When Cs2PbSnI5Br (Pmmm) is calculated with SevenNet-l3i5 (machine-learned potential), the average volume per atom is 49.5 A^3/atom. In the lab, Te (P3121) shows a volume of 33.77 Å³/atom (diffraction). We ran PET-OMat-S+D3(BJ) (machine-learned potential) on Te (tellurium) (No. 152) and found that its average volume per atom is 32.7 A^3/atom. We ran GGA-PBEsol on TiMoN (No. 109) and found that its average volume per atom is 11.8 A^3/atom. We ran PET-MAD-S 1.6 (machine-learned potential) on LiCd5Ag6Sn4 (Fmm2) (remark: doubtful: it relaxed to a cell whose proportions differ from the given one's by over 8%) and found that its average volume per atom is 20.4 A^3/atom. When In4AlP2As3 (C2) is calculated with PET-OMAD-S (machine-learned potential), the average volume per atom is 25.9 A^3/atom. When CsKBa4As2Br4 (No. 44) is calculated with PET-OMat-S (machine-learned potential), the average volume per atom is 41.2 A^3/atom. When Sb2Ga2YN5 (I-4m2) is calculated with PET-OMAD-S (machine-learned potential), the average volume per atom is 15.1 A^3/atom. As measured, BaZrO3 (Pm-3m) has a volume of 14.73 Å³/atom (diffraction). We ran GGA-PBE on cubic barium zirconate and found that its average volume per atom is 15.2 A^3/atom. When Lu2Si3N4O3 (No. 113) is calculated with r²SCAN, the average volume per atom is 11.4 A^3/atom. When TaNbN (P4/nmm) is calculated with PET-OMat-S (machine-learned potential), the average volume per atom is 13.4 A^3/atom. When Ga2Al2P3Cl3 (C2) is calculated with GGA-PBEsol, the average volume per atom is 19.9 A^3/atom. We ran SevenNet-0 (machine-learned potential) on Al4NiAg3 (R-3m) and found that its average volume per atom is 15.8 A^3/atom.